| compound | symmetry | theory | remark | result | expt. |
|---|---|---|---|---|---|
| Si₃GeS₄Se₄ | No. 1 | PET-OMat-S (machine-learned potential) | - | modulus of rigidity (Hill average) 13.81 GPa; Young's modulus (Voigt–Reuss–Hill average) 33.60 GPa; maximum phonon frequency at Γ (simulation cell) 504.5 cm⁻¹; enthalpy of mixing ΔH_mix from the Cc end members GeSSe and SiSSe -1.861 meV atom⁻¹; Poisson's ratio (Voigt–Reuss–Hill average) 0.217; longitudinal acoustic velocity (polycrystalline average) 3.468 km s⁻¹ | - |
| VRuFe₄ | No. 216 | MACE-MPA-0 (machine-learned potential) | - | modulus of rigidity (Hill average) 93.11 GPa; Young's modulus (Voigt–Reuss–Hill average) 236.5 GPa; C11 290.2 GPa; C12 112.0 GPa; C44 95.89 GPa; Poisson's ratio (Voigt–Reuss–Hill average) 0.270 | - |
| Cd₂Al₂Se₃Te₂ | No. 164 | PET-OMAD-S+D3(BJ) (machine-learned potential) | - | modulus of rigidity (Hill average) 19.16 GPa; Young's modulus (Voigt–Reuss–Hill average) 50.40 GPa; C11 78.87 GPa; C12 34.93 GPa; C13 27.21 GPa; C33 73.58 GPa | - |
| MnNiIrPt | No. 47 | PET-OMat-S (machine-learned potential) | - | modulus of rigidity (Hill average) 113.4 GPa; Young's modulus (Voigt–Reuss–Hill average) 283.8 GPa; Poisson's ratio (Voigt–Reuss–Hill average) 0.252; longitudinal acoustic velocity (polycrystalline average) 4.699 km s⁻¹; polycrystalline transverse sound velocity 2.706 km s⁻¹; Debye temperature from elastic constants 376.4 K | - |
| Cd6S5Te | Cm | Stillinger-Weber (force field) | - | modulus of rigidity (Hill average) 36.10 GPa; Young's modulus (Voigt–Reuss–Hill average) 89.70 GPa; Poisson's ratio (Voigt–Reuss–Hill average) 0.242; longitudinal acoustic velocity (polycrystalline average) 4.571 km s⁻¹; polycrystalline transverse sound velocity 2.666 km s⁻¹; Debye temperature from elastic constants 296.4 K | - |
| Zr3MoCu2 | P4/mmm | PET-OMat-S (machine-learned potential) | - | modulus of rigidity (Hill average) 33.37 GPa; Young's modulus (Voigt–Reuss–Hill average) 91.48 GPa; C11 172.5 GPa; C12 100.9 GPa; C13 95.62 GPa; C33 140.5 GPa | - |
| Ba2YS3 | P-3m1 | PET-OMat-S (machine-learned potential) | - | modulus of rigidity (Hill average) 32.30 GPa; Young's modulus (Voigt–Reuss–Hill average) 80.60 GPa; C11 89.80 GPa; C12 25.63 GPa; C13 39.54 GPa; C33 92.25 GPa | - |
| Ta6Ag3Au | Amm2 | EAM (force field) | doubtful: it relaxed to a cell whose proportions differ from the given one's by over 8% | modulus of rigidity (Hill average) 45.79 GPa; Young's modulus (Voigt–Reuss–Hill average) 124.2 GPa; maximum phonon frequency at Γ (simulation cell) 164.8 cm⁻¹; enthalpy of mixing ΔH_mix from the I4/mmm end members Ta₃Au₂ and Ta₃Ag₂ -5.406 meV atom⁻¹; Poisson's ratio (Voigt–Reuss–Hill average) 0.356; longitudinal acoustic velocity (polycrystalline average) 3.746 km s⁻¹ | - |
| marcasite-type RuSb₂ | - | r2SCAN | - | modulus of rigidity (Hill average) 88.41 GPa; Young's modulus (Voigt–Reuss–Hill average) 215.2 GPa; Poisson's ratio (Voigt–Reuss–Hill average) 0.217; longitudinal acoustic velocity (polycrystalline average) 5.250 km s⁻¹; polycrystalline transverse sound velocity 3.156 km s⁻¹; Debye temperature from elastic constants 373.8 K | Debye temperature = 359 K (single crystal, calorimetric, specific heat) |
| MnGa₂In₆ | No. 189 | MACE-MPA-0 (machine-learned potential) | doubtful: it relaxed to a cell whose proportions differ from the given one's by over 8% | modulus of rigidity (Hill average) 4.07 GPa; Young's modulus (Voigt–Reuss–Hill average) 11.79 GPa; C11 40.94 GPa; C12 34.20 GPa; C13 35.75 GPa; C33 38.55 GPa | - |
| AcZn₂PN₄ | No. 121 | PET-MAD-S 1.6+D3(BJ) (machine-learned potential) | - | modulus of rigidity (Hill average) 69.96 GPa; Young's modulus (Voigt–Reuss–Hill average) 184.4 GPa; C11 277.2 GPa; C12 137.3 GPa; C13 132.8 GPa; C33 189.1 GPa | - |
| Ca2Zr2PbGeO10 | P1 | PBEsol | - | modulus of rigidity (Hill average) 50.13 GPa; Young's modulus (Voigt–Reuss–Hill average) 130.8 GPa; maximum phonon frequency at Γ (simulation cell) 791.5 cm⁻¹; Poisson's ratio (Voigt–Reuss–Hill average) 0.304; longitudinal acoustic velocity (polycrystalline average) 5.752 km s⁻¹; polycrystalline transverse sound velocity 3.051 km s⁻¹ | - |
| LuTlSSe | No. 187 | SevenNet-l3i5 (machine-learned potential) | - | modulus of rigidity (Hill average) 19.83 GPa; Young's modulus (Voigt–Reuss–Hill average) 51.56 GPa; C11 76.40 GPa; C12 28.33 GPa; C13 27.25 GPa; C33 68.59 GPa | - |
| CrFeF₆ | No. 148 | CHGNet 0.3.0 (machine-learned potential) | not the ground state | modulus of rigidity (Hill average) 27.90 GPa; Young's modulus (Voigt–Reuss–Hill average) 66.39 GPa; maximum phonon frequency at Γ (simulation cell) 510.6 cm⁻¹; enthalpy of mixing ΔH_mix from the R3̄c end members CrF₃ and FeF₃ -5.436 meV atom⁻¹; Poisson's ratio (Voigt–Reuss–Hill average) 0.190; longitudinal acoustic velocity (polycrystalline average) 4.551 km s⁻¹ | - |
| HfV₃CN₃ | No. 38 | SevenNet-l3i5 (machine-learned potential) | - | modulus of rigidity (Hill average) 87.84 GPa; Young's modulus (Voigt–Reuss–Hill average) 237.3 GPa; Poisson's ratio (Voigt–Reuss–Hill average) 0.351; longitudinal acoustic velocity (polycrystalline average) 6.770 km s⁻¹; polycrystalline transverse sound velocity 3.244 km s⁻¹; Debye temperature from elastic constants 511.3 K | - |
| Ba₃Mn₂O₅ | No. 71 | CHGNet 0.3.0 (machine-learned potential) | not the ground state; doubtful: it relaxed to a cell whose proportions differ from the given one's by over 8% | modulus of rigidity (Hill average) 27.63 GPa; Young's modulus (Voigt–Reuss–Hill average) 73.00 GPa; Poisson's ratio (Voigt–Reuss–Hill average) 0.321; longitudinal acoustic velocity (polycrystalline average) 4.337 km s⁻¹; polycrystalline transverse sound velocity 2.227 km s⁻¹; Debye temperature from elastic constants 283.7 K | - |